{"compound": "TiZrO4", "space_group": "R-3m, No. 166", "experimental value": "TiZrO4 (alloy, Pbcn): band gap = 3.65 eV (diffuse reflectance at room temperature)", "method": "HSE06 hybrid DFT", "theoretical band gap [eV]": 3.05}
{"compound": "YScAlN3", "space_group": "C2/m, No. 12", "method": "PET-MAD-S 1.6 (machine-learned potential)", "ΔHf [eV/atom]": -1.72}
{"compound": "Co3Ir", "space_group": "Pmm2", "system": "+3% biaxial strain in the (001) plane, other dimensions held", "method": "DFT (PBE)", "magnetization M [μB per atom]": 1.38}
{"compound": "MgZnGa4O8", "space_group": "F-43m, No. 216", "system": "on the lattice of MgZnAl4O8", "experimental value": "unstrained Zn0.5Mg0.5Ga2O4 (alloy, spinel, Fd-3m): optical gap = 4.75 eV (single crystal, optical absorption)", "method": "revPBE", "theoretical minimum vertical band gap [eV]": 3.910}
{"compound": "Mo4GaCP2", "space_group": "P-3m1, No. 164", "method": "DFT (PBE)", "theoretical band gap [eV]": 0.00}
{"compound": "WCrO4", "space_group": "P-421m", "method": "r2SCAN meta-GGA", "largest single-site spin moment (m_max) [Bohr magnetons]": 2.142}
{"compound": "B3NP2", "space_group": "Imm2", "system": "+3% biaxial strain in the (100) plane", "method": "DFT (PBEsol)", "remark": "doubtful", "average high-frequency dielectric constant": 8.703, "zero-frequency electronic refractive index (directional average)": 2.950}
{"compound": "Na3OCl", "space_group": "Pm-3m, No. 221", "system": "+1% biaxial strain in the (111) plane", "method": "PBEsol+D3(BJ)", "effective mass of electrons [m₀]": 0.35}
{"compound": "Pb2ZrHfO6", "space_group": "I4mm, No. 107", "method": "SevenNet-l3i5 (machine-learned potential)", "lowest q = 0 optical phonon frequency ν_opt (minus sign if imaginary) [1/cm]": -50.47}
{"compound": "MgTiO3", "space_group": "C2/m, No. 12", "system": "+1.5% biaxial strain in the (001) plane", "method": "DFT (PBEsol)", "longest O–neighbour distance in the first coordination sphere [Å]": 2.337, "out-of-plane strain normal to (001) [%]": -1.249}
{"compound": "Sn3SiGe4", "space_group": "R3, No. 146", "method": "revTPSS", "electronic density of states near the Fermi level (within about 0.2 eV) [states/eV per atom]": 0.329}
{"compound": "SnGeN2", "space_group": "P21/c, No. 14", "method": "SevenNet-0 (machine-learned potential)", "bulk modulus B [GPa]": 34}
{"compound": "rhombohedral KNbO3", "space_group": "R3m", "system": "started as R3m", "experimental value": "KNbO3 (P4mm): volume = 12.98 Å³/atom (diffraction)", "method": "r2SCAN+D3(BJ)-ATM", "average volume per atom [Å³ per atom]": 12.9}
{"compound": "B2 CuPd", "space_group": "Pm-3m", "system": "-1% biaxial strain in the (001) plane", "experimental value": "unstrained CuPd (Pm-3m): volume = 13.34 Å³/atom (diffraction)", "method": "MEAM (force field)", "average volume per atom [Å³ per atom]": 12.7}
{"compound": "Bi3AsSeTe5", "space_group": "Cm, No. 8", "method": "DFT-LDA", "average volume per atom [Å³ per atom]": 29.9}
{"compound": "cubic BaTiO3", "space_group": "Pm-3m, No. 221", "system": "+2% biaxial strain in the (001) plane", "experimental value": "unstrained BaTiO3 (Pm-3m): band gap = 3.41 eV (thermal gap from high-temperature equilibrium conductivity (above 600 C), conductivity minimum vs PO2)", "method": "DFT (PBEsol)", "theoretical band gap [eV]": 1.55}
{"compound": "hexagonal close-packed Ni", "system": "+3% biaxial strain in the (0001) plane, other dimensions held", "experimental value": "unstrained Ni (Fm-3m): ordered moment = 0.62 μB (for Ni, neutron scattering)", "method": "rSCAN", "electronic density of states near the Fermi level (within about 0.2 eV) [states/eV per atom]": 2.043, "spin polarization around the Fermi energy [%]": -86.06, "largest single-site spin moment (m_max) [Bohr magnetons]": 0.744}
{"compound": "ScPO4", "space_group": "I-4, No. 82", "system": "+0.8% biaxial strain in the (001) plane", "method": "DFT (PBE)", "remark": "doubtful", "orientationally averaged effective hole mass (harmonic average) [m₀]": 2.070}
{"compound": "MoRuSi", "space_group": "F-43m, No. 216", "method": "DFT (PBE)", "speed of sound (longitudinal, polycrystalline) [km s⁻¹]": 6.403, "isotropic aggregate VS [km s⁻¹]": 3.149, "Debye temperature derived from elastic moduli [K]": 415.2}
{"compound": "β-MgCl2", "space_group": "P-3m1", "system": "+1.5% biaxial strain in the (0001) plane", "method": "DFT (PBEsol)", "effective mass of electrons [m₀]": 0.37}
{"compound": "SnSi5C4Ge2", "space_group": "P3m1", "system": "-1.5% biaxial strain in the (10-10) plane", "method": "DFT (PBE)", "lattice parameter c [Å]": 17.10, "crystal density [g/cc]": 4.365, "average nearest-neighbour interatomic distance [Å]": 1.975, "minimum first-shell coordination distance d_min of Ge [Å]": 2.259, "longest Ge–neighbour distance in the first coordination sphere [Å]": 2.364, "out-of-plane strain normal to (10-10) [%]": 0.906}
{"compound": "monoclinic Cr3Te4", "system": "-3% biaxial strain in the (010) plane, other dimensions held", "experimental value": "unstrained Cr3Te4 (monoclinic, C2/m): saturation moment per atom = 0.986 μB", "method": "DFT (PBE)", "magnetization M [μB per atom]": 1.40}
{"compound": "Na3VO4", "space_group": "I-42m, No. 121", "method": "DFT (PBE)", "effective mass of electrons [m₀]": 2.34}
{"compound": "TiSi3O8", "space_group": "P-6m2", "system": "P-6m2 order with 50% unlike pairs", "method": "DFT (PBE)", "remark": "doubtful: it includes the strain energy of another functional's geometry", "energy per atom referenced to the P3m1-ordered phase with 50% unlike pairs [meV atom⁻¹]": 0.361}
{"compound": "tetragonal LiYO2", "method": "HSE06@PBE", "theoretical band gap [eV]": 6.04}
{"compound": "IrV2NbO8", "space_group": "C2/m, No. 12", "method": "DFT (PBE)", "ΔHf [eV/atom]": -2.07}
{"compound": "BeZn3Te4", "space_group": "Cm, No. 8", "system": "Cm order with 42% unlike pairs", "method": "DFT (PBEsol)", "theoretical band gap [eV]": 1.50}
{"compound": "Si3CGe2", "space_group": "I-4m2", "method": "DFT (PBE)", "ΔHf [eV/atom]": 0.31}
{"compound": "3R-WS2", "space_group": "R3m", "system": "at 1.5 GPa", "experimental value": "WS2 (P63/mmc) at ambient pressure: highest zone-centre phonon = 438.3 cm⁻¹ (powder, 300 K, infrared reflectance)", "method": "GFN1-xTB (tight binding)", "remark": "without LO-TO splitting", "highest optical phonon frequency at Γ [1/cm]": 449}
{"compound": "cubic SrTiO3", "space_group": "Pm-3m", "system": "+1.5% uniaxial strain along [111]", "experimental value": "unstrained SrTiO3 (Pm-3m): smallest direct gap = 3.85 eV (spectroscopic ellipsometry at room temperature)", "method": "PW91", "theoretical minimum vertical band gap [eV]": 2.117}
{"compound": "Pb2BiTaO6", "space_group": "Amm2, No. 38", "method": "MACE-MPA-0 (machine-learned potential)", "average volume per atom [Å³ per atom]": 17.6}
{"compound": "Cu2GaAlO4", "space_group": "P-3m1", "method": "SevenNet-0 (machine-learned potential)", "modulus of rigidity (Hill average) [GPa]": 56.79, "Hill-averaged Young's modulus [GPa]": 152.8, "c11 [GPa]": 237.3, "c12 [GPa]": 86.62, "c13 [GPa]": 103.2, "c33 [GPa]": 507.8}